Calculated properties

Compound & Symmetry & Case & expt. & Method & Computed band-gap energy [eV] \\
\hline
tetragonal Ca4GeAs & P4/mmm, tetragonal & on the lattice of Ca4SnAs & - & BEEF-vdW & 0.00 \\
tetragonal ordered ZnS0.25Se0.75 & P-4m2, tetragonal & - & - & HSE06 & 2.59 \\
orthorhombic ScRhAgAu & Pmmm, orthorhombic & - & - & r2SCAN-L & 0.00 \\
black P & Cmce, orthorhombic & -2.25% uniaxial strain along [100] & unstrained P (black phosphorus, Cmce): band gap 0.3 eV (bulk) & rVV10 & 0.00 \\
MgScPt & Cmcm & -4.5% biaxial strain in the (001) plane & - & HSE06 & 0.00 \\
tetragonal Cs2PoI6 & I4/m, tetragonal & +4.5% biaxial strain in the (001) plane & - & HSEsol & 2.22 \\
trigonal ordered Hf0.5Zr0.5S2 & P-3m1, trigonal & 1 + 1 superlattice & - & evGW0@r2SCAN & 1.97 \\
ilmenite-type MgGeO3 & - & -3% uniaxial strain along [0001] & unstrained MgGeO3 (Pbca): optical gap 5.68 eV (polycrystal, 295 K, diffuse reflectance) & HSE06 & 5.94 \\
monoclinic NbNiPt & C2/c, monoclinic & +4.5% biaxial strain in the (001) plane, other dimensions held & - & LDA & 0.00 \\
monoclinic Co2Ir2Ni & Cm, monoclinic & - & - & HSE06 & 0.00 \\
Y3Zr2N4 & P-3m1 & - & - & HSE06 & 0.00 \\
defect chalcopyrite CdIn2Te4 & - & at 2 GPa & CdIn2Te4 (I-4) at ambient pressure: band gap 1.15 eV (293 K, indirect, unpolarized, optical absorption) & HSE06 & 1.68 \\
Cu2SiS3 & Cmc21 & - & Cu2SiS3 (Cc): band gap 2.56 eV (powder) & HSE06 & 2.33 \\
monoclinic Ti2PSe2 & C2/m, monoclinic & - & - & HSE06+D3(BJ) & 0.00 \\
monoclinic ZnMoO4 & P2/c, monoclinic & +3% uniaxial strain along [001], other dimensions held & unstrained ZnMoO4 (wolframite, P2/c): band gap 3.22 eV & PBEsol & 2.18 \\
r-BN & R3m & -3% uniaxial strain along [11-20] & unstrained BN (3-layer polytype, R3m): optical gap 5.95 eV (8 K, micro-photoluminescence) & HSE06 & 5.29 \\